How well do first-principles methods describe anorpiment (As2S3) (P-1)?

Volume: calculated: r2SCAN+D3(BJ) 24.62 Å³/atom; PET-OMat-S+D3(BJ) (machine-learned potential) 23.6 Å³/atom; r2SCAN+D4 24.97 Å³/atom; r2SCAN+rVV10 24.69 Å³/atom; rev-vdW-DF2 24.26 Å³/atom; PET-OMAD-S+D3(BJ) (machine-learned potential) 21.29 Å³/atom; LDA 22.22 Å³/atom; rVV10 25.22 Å³/atom | measured: 24.42 Å³/atom (diffraction)